Simulation summary

| crystal | space group | measured | theory | remark | Pugh's ratio B/G | P-wave velocity VP [km s⁻¹] | shear wave velocity [km s⁻¹] | average acoustic velocity [km s⁻¹] | Debye temperature TD [K] | κL,min [W m⁻¹ K⁻¹] |
|---|---|---|---|---|---|---|---|---|---|---|
| Y-Mg-Au compound Y2MgAu2 | #127 | - | DFT-r2SCAN | metallic, and in good metals electrons carry most of the heat | 3.92 | 3.59 | 1.57 | 1.77 | 184 | 0.45 |
| hafnium aluminum carbide (Hf3Al3C5) | #194 | - | DFT-r2SCAN | metallic, and in good metals electrons carry most of the heat | 1.22 | 7.20 | 4.50 | 4.96 | 647 | 1.7 |
| Sb2S3 | #2 | Sb2S3 (orthorhombic, Pnma): Debye temperature = 310 K | r²SCAN+rVV10 | - | 1.94 | 2.51 | 1.39 | 1.55 | 152 | 0.32 |
| Heusler Ni2NbGa | - | Debye temperature = 240 K (calorimetric, low-temperature specific heat) | DFT-r2SCAN | metallic, and in good metals electrons carry most of the heat | 4.15 | 5.49 | 2.34 | 2.65 | 335 | 1.0 |
| Y2RhIrSi4 | Amm2 | - | DFT-r2SCAN | metallic, and in good metals electrons carry most of the heat | 3.16 | 5.34 | 2.52 | 2.84 | 324 | 0.85 |
| Ca3Pt2Ga2 | Pbcm | - | DFT-r2SCAN | metallic, and in good metals electrons carry most of the heat | 2.10 | 4.01 | 2.16 | 2.41 | 255 | 0.58 |
| Y3Au7Sn3 | P63/m | - | DFT-r2SCAN | metallic, and in good metals electrons carry most of the heat | 3.90 | 3.26 | 1.43 | 1.61 | 173 | 0.44 |
| titanium tin antimonide (Ti6SnSb) | #200 | - | DFT-r2SCAN | metallic, and in good metals electrons carry most of the heat | 1.86 | 5.67 | 3.17 | 3.53 | 400 | 0.97 |
| Mn-Ir compound MnIr2 | #62 | - | DFT-r2SCAN | metallic, and in good metals electrons carry most of the heat | 1.92 | 4.91 | 2.72 | 3.03 | 376 | 1.0 |
| barium scandium tungsten oxide (Ba3Sc2WO9) | #164 | - | DFT-r2SCAN | - | 1.59 | 6.33 | 3.70 | 4.10 | 507 | 1.3 |
| BaAgZnIn2 | Imm2 | - | DFT-r2SCAN | metallic, and in good metals electrons carry most of the heat | 2.42 | 3.25 | 1.68 | 1.88 | 188 | 0.42 |
| chromium iron cobalt silicide (CrFeCoSi) | #216 | - | DFT-r2SCAN | metallic, and in good metals electrons carry most of the heat | 2.59 | 7.09 | 3.58 | 4.01 | 540 | 1.6 |